DFT results

Crystal; Symmetry; System; Method; Remark; Result; experiment
AlCuNi; P3m1; -; PET-OMat-S (machine-learned potential); -; "shear modulus (Hill average) 52.02 GPa; Young's modulus (Hill average) 138.1 GPa; elastic constant C11 199.9 GPa; elastic constant C12 98.10 GPa; elastic constant C13 84.05 GPa; elastic constant C33 279.2 GPa"; -
CoGe₂Pd₃Si₂; Pm; at 9 GPa; DFT (r2SCAN); -; density of states within about 0.2 eV of the Fermi level 0.266 states/eV per atom; -
cadmium germanium phosphide; R3m; ε_biax = +3% in the (0001) plane; DFT (PBEsol); -; volume 23.7 Å³/atom; unstrained CdGeP2 (I-42d): volume 22.15 Å³/atom (diffraction)
Al₆Ir₅Rh; P4/mmm; -; DFT (PBEsol); doubtful; density of states within about 0.4 eV of the Fermi level 0.254 states/eV per atom; -
tetragonal PbTiO3; P4mm; -; DFT (PBEsol); -; volume 12.7 Å³/atom; volume 12.66 Å³/atom (90 K, diffraction)
ordered Sn₀.₂₅Si₀.₇₅C; P4̄3m; -1.6% [111] uniaxial strain; DFT (r2SCAN); without LO-TO splitting; top optical phonon 819 cm-1; -
ordered GaTe₀.₅Se₀.₅; P3̄m1; -1.2% [0001] uniaxial strain; PBE+D3(BJ); -; volume 27.0 Å³/atom; -
Ba2TiTaO6; P4/mmm; -0.5% biaxial strain in the (001) plane; DFT (PBEsol); -; strain normal to the (001) plane 0.322 %; -
Zr2Al; I4/mcm; on the lattice of Zr2Fe; DFT-LDA; -; density of states within about 0.2 eV of the Fermi level 0.975 states/eV per atom; -
Mo2S3Se; -; sheet; HSE06@PBE; -; calculated smallest direct gap 2.307 eV; -
Al₃GaIn₂N₆; Cm; +1.6% [010] uniaxial strain; DFT (PBEsol); -; "longest distance from In to its first shell of neighbours 2.172 Å; mean transverse strain -0.430 %"; -
ClNPt₂; P4₂; ε_biax = +1% in the (001) plane; PET-OMat-S (machine-learned potential); -; "energy relative to the unstrained cell 1.552 meV/atom; mean in-plane stress, positive in tension 1.137 GPa"; -